Crystal	Symmetry	lab value	Method	Remark	E$_{form}$ [eV per atom]
YZn$_{2}$AlSi	Imm2	-	r²SCAN	-	-0.4
Ru$_{2}$AuGa$_{4}$	I4/mmm	-	PET-OMat-S (machine-learned potential)	-	-0.2
Sc$_{2}$PdAg	P4/mmm	-	MACE-MPA-0 (machine-learned potential)	-	-0.6
MgScIrCu	F$\bar{4}$3m	-	revTPSS	-	-0.4
CuAuCdGeTe$_{4}$	I$\bar{4}$	-	GGA-PBEsol	-	-0.1
GeZr2TiO8	Cmm2	-	GGA-PBEsol	-	-2.9
Cd$_{4}$TeS$_{3}$	P$\bar{4}$3m	-	PET-OMAD-S (machine-learned potential)	-	-0.5
Ru2Ni	I4/mmm	-	optB86b-vdW	-	0.1
Cs2SnCd2Te4	C2/m	-	r2SCAN+SOC	-	-0.8
Lu$_{3}$C$_{2}$	P$\bar{3}$m1	-	rev-vdW-DF2	-	-0.4
Sc$_{2}$ZnAl$_{3}$	Pmm2	-	r²SCAN	-	-0.5
Mn$_{2}$NiPt$_{9}$	P$\bar{3}$m1	-	LDA	doubtful: it includes the strain energy of another functional's geometry	-0.2
CaMgSi	P4/nmm	-	LDA	-	-0.5
PdSn$_{2}$	Pnnm	PdSn2 (I41/acd): formation enthalpy = -150 kJ/mol (at 300 K, by direct drop calorimetry)	MACE-MPA-0 (machine-learned potential)	-	-0.3
Ba2Ag5BiSe2S4	C2/m	-	PET-MAD-S 1.6+D3(BJ) (machine-learned potential)	-	-0.9
YZn$_{3}$Co$_{2}$	Cmmm	-	r2SCAN+rVV10	-	-0.2